DFT results

Q: What does r2SCAN with independent particles and HSE06's gap, where absorption reaches 1 per μm give for hexagonal InGaO₃ (space group P6₃/mmc, #194) (structure relaxed at the r²SCAN level) (remark: by direct transitions alone, 0.26 eV above the indirect gap)?
A: The theoretical optical gap is 3.54 eV.
Experimentally, InGaO3 (β-Ga2O3 type, C2/m) has a band gap of 3.3 eV (approximate).

Task: estimate the r2SCAN with independent particles and HSE06's gap, where absorption reaches 1 per μm result for SrBi2O6 (space group P-31m) (on the r2SCAN structure) (remark: by direct transitions alone, 0.25 eV above the indirect gap).
Answer: theoretical optical gap 3.02 eV
As measured, SrBi2O6 (P-31m) has an optical gap of 2.0 eV (diffuse reflectance).

Q: What does r2SCAN+rVV10 with independent particles and HSE06's gap, where absorption reaches 1 per μm give for vacancy-ordered double perovskite Rb2SnBr6 (space group Fm-3m) (on the r2SCAN+rVV10 structure)?
A: The theoretical optical gap is 2.76 eV.

Q: What does r2SCAN with independent particles and HSE06's gap, where absorption reaches 1 per μm give for Ag₈SnSe₆ (space group Pmn2₁, #31) (structure relaxed at the r²SCAN level) (remark: it relaxed far from the starting structure)?
A: The theoretical optical gap is 0.96 eV.
In experiments on Ag8SnSe6 (Pmn21), the band gap is 0.82 eV.

Q: What does G0W0 and the Wannier-Mott model, for the lowest exciton, which may be dark or indirect give for rhombohedral perovskite caesium germanium iodide (after r2SCAN+rVV10 structural relaxation) (remark: with the binding by the Wannier–Mott model)?
A: The theoretical optical gap is 1.41 eV.
When CsGeI3 (R3m) is measured, the band gap is 1.63 eV.

Task: estimate the r2SCAN+rVV10 with independent particles and HSE06's gap, where absorption reaches 1 per μm result for K₂CuGa₃Se₆ (space group C2/c, #15) (after r2SCAN+rVV10 structural relaxation).
Answer: theoretical optical gap 2.47 eV

Task: estimate the r2SCAN with independent particles and HSE06's gap, where absorption reaches 1 per μm result for NaBaP₃O₉ (space group P2₁2₁2₁, #19) (structure relaxed at the r²SCAN level).
Answer: theoretical optical gap 8.22 eV

Q: What does G0W0 and the Wannier-Mott model, for the lowest exciton, which may be dark or indirect give for SnGeS₃ (space group P2₁/c, #14) (after r2SCAN+rVV10 structural relaxation) (remark: estimated for the indirect exciton, with the direct one at 2.59 eV, and with the binding by the Wannier–Mott model)?
A: The theoretical optical gap is 2.43 eV.
Measurements on SnGeS3 (P21/c) find a band gap of 2.23 eV.

Q: What does r2SCAN with independent particles and HSE06's gap, where absorption reaches 1 per μm give for indium(III) fluoride (space group R3̄c, #167) (structure relaxed at the r²SCAN level)?
A: The theoretical optical gap is 6.71 eV.
As measured, it has a band gap of 8.2 eV.

Task: estimate the r2SCAN with independent particles and HSE06's gap, where absorption reaches 1 per μm result for BaCuSeF (space group P4/nmm, #129) (structure relaxed at the r²SCAN level).
Answer: theoretical optical gap 2.83 eV
In the lab, BaCuSeF (P4/nmm) shows an optical gap of 3.0 eV (at about 300 K).

Task: estimate the r2SCAN with independent particles and r2SCAN's gap, where absorption reaches 1 per μm result for beta-gallia (space group C2/m, #12) (structure relaxed at the r²SCAN level).
Answer: theoretical optical gap 3.19 eV
Measurements on Ga2O3 (C2/m) find a band gap of 4.6 eV (β).

Task: estimate the G0W0 and the Wannier-Mott model, for the lowest exciton, which may be dark or indirect result for defect chalcopyrite mercury gallium sulfide (structure relaxed at the r²SCAN level) (remark: with the binding by the Wannier–Mott model).
Answer: theoretical optical gap 2.94 eV
Experimentally, HgGa2S4 (I-4) has a band gap of 2.84 eV (single crystal, photoelectric measurements).

Q: What does G0W0 and the Wannier-Mott model, for the lowest exciton, which may be dark or indirect give for antifluorite dimagnesium germanide (space group Fm3̄m, #225) (structure relaxed at the r²SCAN level) (remark: estimated for the indirect exciton, with the direct one at 1.91 eV, and with the binding by the Wannier–Mott model)?
A: The theoretical optical gap is 0.75 eV.
In experiments on Mg2Ge (Fm-3m), the band gap is 0.57 eV (CaF2 type, indirect, optical).

Q: What does G0W0 and the Wannier-Mott model, for the lowest exciton, which may be dark or indirect give for Tl₂TeI₆ (space group P2₁/c, #14) (after r2SCAN+rVV10 structural relaxation) (remark: with the binding by the Wannier–Mott model)?
A: The theoretical optical gap is 2.16 eV.
In the lab, it shows an optical gap of 1.47 eV (optical).

Task: estimate the r2SCAN with independent particles and HSE06's gap, where absorption reaches 1 per μm result for pyrochlore silver metaantimonate (structure relaxed at the r²SCAN level).
Answer: theoretical optical gap 2.99 eV
When it is measured, the optical gap is 2.3 eV (at room temperature, by spectroscopic ellipsometry, on a polished pressed pellet).

Q: What does r2SCAN with independent particles and HSE06's gap, where absorption reaches 1 per μm give for Li₂In₂GeS₆ (space group Cc, #9) (structure relaxed at the r²SCAN level)?
A: The theoretical optical gap is 3.57 eV.
When it is measured, the band gap is 3.45 eV (powder).

Task: estimate the r2SCAN+rVV10 with independent particles and HSE06's gap, where absorption reaches 1 per μm result for BaHgSe₂ (space group Pmc2₁, #26) (after r2SCAN+rVV10 structural relaxation) (remark: by direct transitions alone, 0.10 eV above the indirect gap).
Answer: theoretical optical gap 1.67 eV
Measurements on BaHgSe2 (Pmc21) find a band gap of 1.56 eV (optical diffuse reflectance spectroscopy).

Task: estimate the G0W0 and the Wannier-Mott model, for the lowest exciton, which may be dark or indirect result for La3LuSe6 (space group Pnnm) (on the r2SCAN+rVV10 structure) (remark: with the binding by the Wannier–Mott model).
Answer: theoretical optical gap 1.34 eV
In the lab, it shows a band gap of 1.26 eV (powder, diffuse reflectance).

Q: What does r2SCAN with independent particles and HSE06's gap, where absorption reaches 1 per μm give for olivine-type cadmium orthogermanate (space group Pnma, #62) (structure relaxed at the r²SCAN level)?
A: The theoretical optical gap is 3.57 eV.
When it is measured, the band gap is 3.15 eV (powder, photoelectrolysis spectra).

Task: estimate the r2SCAN with independent particles and HSE06's gap, where absorption reaches 1 per μm result for sulvanite copper niobium sulfide (space group P4̄3m, #215) (structure relaxed at the r²SCAN level) (remark: by direct transitions alone, 0.53 eV above the indirect gap).
Answer: theoretical optical gap 3.16 eV

Task: estimate the G0W0 and the Bethe-Salpeter equation, for the lowest exciton, which may be dark or indirect result for 1:2 ordered perovskite barium magnesium tantalum oxide (structure relaxed at the r²SCAN level) (remark: estimated for the indirect exciton, with the direct one at 4.90 eV).
Answer: theoretical optical gap 4.66 eV

Q: What does G0W0 and the Wannier-Mott model, for the lowest exciton, which may be dark or indirect give for BaLa₂In₂S₇ (space group Pbam, #55) (structure relaxed at the r²SCAN level) (remark: with the binding by the Wannier–Mott model)?
A: The theoretical optical gap is 2.54 eV.

Q: What does r2SCAN with independent particles and HSE06's gap, where absorption reaches 1 per μm give for hexagonal lanthanum oxysulphide (structure relaxed at the r²SCAN level) (remark: by direct transitions alone, 0.52 eV above the indirect gap)?
A: The theoretical optical gap is 4.63 eV.

Task: estimate the r2SCAN with independent particles and r2SCAN's gap, where absorption reaches 1 per μm result for B1 barium monoxide (structure relaxed at the r²SCAN level).
Answer: theoretical optical gap 2.63 eV
Experimentally, it has a band gap of 4.0 eV (rocksalt).

Task: estimate the r2SCAN with independent particles and HSE06's gap, where absorption reaches 1 per μm result for CsCuZrS₃ (space group Cmcm, #63) (structure relaxed at the r²SCAN level).
Answer: theoretical optical gap 1.55 eV
In the lab, it shows a band gap of 1.42 eV (diffuse reflectance).

Task: estimate the G0W0 and the Bethe-Salpeter equation, for the lowest exciton, which may be dark or indirect result for KInS₂ (space group C2/c, #15) (after r2SCAN+rVV10 structural relaxation).
Answer: theoretical optical gap 3.63 eV

Q: What does r2SCAN with independent particles and G0W0's gap, where absorption reaches 1 per μm give for chalcopyrite CdSiAs2 (space group I-42d) (on the r2SCAN structure)?
A: The theoretical optical gap is 1.74 eV.
When it is measured, the band gap is 1.6 eV.

Q: What does r2SCAN with independent particles and HSE06's gap, where absorption reaches 1 per μm give for frankdicksonite (barium difluoride) (structure relaxed at the r²SCAN level) (remark: by direct transitions alone, 0.12 eV above the indirect gap)?
A: The theoretical optical gap is 8.88 eV.
When BaF2 (Fm-3m) is measured, the band gap is 10.6 eV (probably a direct gap, at 298 K, by two-photon absorption).

Task: estimate the r2SCAN with independent particles and HSE06's gap, where absorption reaches 1 per μm result for TlCr5Se8 (space group C2/m) (on the r2SCAN structure) (remark: by direct transitions alone, 0.33 eV above the indirect gap).
Answer: theoretical optical gap 1.21 eV

Q: What does r2SCAN+U with independent particles and G0W0's gap, where absorption reaches 1 per μm give for perovskite potassium cobalt trifluoride (r2SCAN+U relaxed structure)?
A: The theoretical optical gap is 6.93 eV.

Q: What does r2SCAN+rVV10 with independent particles and HSE06's gap, where absorption reaches 1 per μm give for AgBiP2S6 (space group P-1) (on the r2SCAN+rVV10 structure) (remark: by direct transitions alone, 0.64 eV above the indirect gap)?
A: The theoretical optical gap is 2.55 eV.
In the lab, it shows a band gap of 1.7 eV (powder, 295 K, diffuse reflectance).

Task: estimate the r2SCAN+rVV10 with independent particles and r2SCAN+rVV10's gap, where absorption reaches 1 per μm result for stibnite Sb2S3 (space group Pnma) (on the r2SCAN+rVV10 structure) (remark: by direct transitions alone, 0.14 eV above the indirect gap).
Answer: theoretical optical gap 1.61 eV
In experiments on Sb2S3 (Pnma), the band gap is 1.62 eV.